Calculated properties

compound  space group  case  method  remark  result  experiment
Pd2Ni3Ir3Si8  Cm  -  DFT (PBE)  doubtful: it includes the strain energy of another functional's geometry  formation energy from the elements -0.56 eV/atom  -
WSSe  R3m  sheet, 1 layer  HSE06@PBE  doubtful  ionization potential 6.01 eV  -
YScInN₃  No. 156  neutral vacant Sc site, supercell size: 24 atoms  DFT (PBEsol)  -  calculated max. energy gap near EF 1.326 eV; calculated HOMO-LUMO energy gap ΔEHL 0.000 eV  -
1T-TiSe₂  No. 164  -  PBE+D3(BJ)  -  cell volume per atom 20.5 A^3/atom  volume = 21.80 Å³/atom (diffraction)
Ga₃Al₂As₅  No. 160  neutral vacant Al site (site 1 of 2), supercell size: 40 atoms  DFT (PBEsol)  -  calculated max. energy gap near EF 0.602 eV; calculated HOMO-LUMO energy gap ΔEHL 0.000 eV  Al0.40Ga0.60As (alloy, F-43m): band gap = 1.92 eV (film, 296 K, band-edge photoluminescence peak energy, composition by AES)
Ga₃AlN₄  No. 215  -  rev-vdW-DF2  -  calculated max. energy gap near EF 2.356 eV; calculated HOMO-LUMO energy gap ΔEHL 2.356 eV  Al0.25Ga0.75N (alloy, amorphous): optical gap = 4.1 eV (film, from transmission cutoff near 300 nm, UV-visible transmission)
TaNb₂P₃  No. 8  neutral vacant Nb site (site 4 of 4), supercell size: 36 atoms  WC  -  calculated HOMO-LUMO energy gap ΔEHL 0.000 eV  -
wurtzite InSb  No. 186  -  DFT (PBEsol)  -  lattice parameter a 4.599 Å; unit-cell edge length c 7.569 Å; theoretical density 5.668 g/cc; mean nearest-neighbor separation 2.821 Å; smallest interatomic separation 2.821 Å  InSb (P63mc): a = 4.571, c = 7.522 Å (nanostructure, X-ray diffraction); InSb (zincblende, F-43m): density = 5774 kg/m³ (300 K)
wurtzite AlN  P63mc  -  PET-OMAD-S (machine-learned potential)  -  cell volume per atom 10.5 A^3/atom  volume = 10.43 Å³/atom (diffraction)
HgZn₂S₃  No. 186  neutral Hg on the S site (next to 4 Zn), 36-site supercell, all Δμ = 0 relative to the elemental phases  DFT (PBE)  -  defect formation enthalpy ΔHf 3.95 eV  -
MgSiN₂(112̄0)  No. 160  7.7 Å thick film  PBE+D3(BJ)  -  electron affinity 3.31 eV  -
karrooite (MgTi₂O₅)  -  (001) facet, 15.2 Å thick film  DFT-LDA  -  calculated minimum direct band gap 2.452 eV  bulk MgTi2O5 (Cmcm): band gap = 3.6 eV (298 K)
TaNbSi(112̄0)  No. 156  6.7 Å thick film  DFT (PBE)  -  electron work function 3.94 eV  -
TaNbN₂(112̄0)  No. 187  7.3 Å thick film  r2SCAN meta-GGA  doubtful: it includes the strain energy of another functional's geometry  surface energy γ 3.31 J m⁻²  -
B₂SbP  No. 115  -  B3LYP  -  calculated VBM–CBM gap 1.93 eV  -
Fe  No. 225  -  SevenNet-l3i5 (machine-learned potential)  -  cell volume per atom 10.7 A^3/atom  volume = 11.58 Å³/atom (diffraction)
Al2O3  R-3  (11-20) surface, 7.2 Å film  r2SCAN+D4  doubtful: it includes the strain energy of another functional's geometry  surface energy γ 2.14 J m⁻²  Al2O3 (phase not stated): mean surface energy = 0.905 J/m² (face)
CsRbSnClI₅  No. 44  -  MACE-MPA-0 (machine-learned potential)  -  cell volume per atom 45.6 A^3/atom  -
perovskite KMgF₃  No. 221  neutral vacant Mg site, supercell size: 40 atoms  DFT (PBE)  -  calculated max. energy gap near EF 7.383 eV; calculated HOMO-LUMO energy gap ΔEHL 0.000 eV  -
TeSe(100)  No. 5  11.0 Å thick film  DFT (PBEsol)  -  electron affinity 4.81 eV  -
zinc-blende GaN(110)  No. 216  6.4 Å thick film  r2SCAN meta-GGA  -  ionization potential 6.01 eV  GaN (P63mc): ionisation energy = 7.5 eV (p-type; sum of electron affinity and band gap)
Au₂O₃(010)  No. 43  12.8 Å thick film  HSE06@PBE  -  electron affinity 6.21 eV  -
NbMo₂WSe₈  No. 25  -  RPBE  doubtful: it includes the strain energy of another functional's geometry  mixing enthalpy with respect to Pmm2 NbMo₃Se₈ and Pmm2 NbW₃Se₈ -0.402 meV per atom  -
Ni2CuSn  Amm2  Ge substituting for Sn (site 1 of 2), 1 in 8  r2SCAN meta-GGA  -  near-Fermi-level density of states (DOS, window half-width ≈ 0.4 eV) 0.581 states/eV per atom  -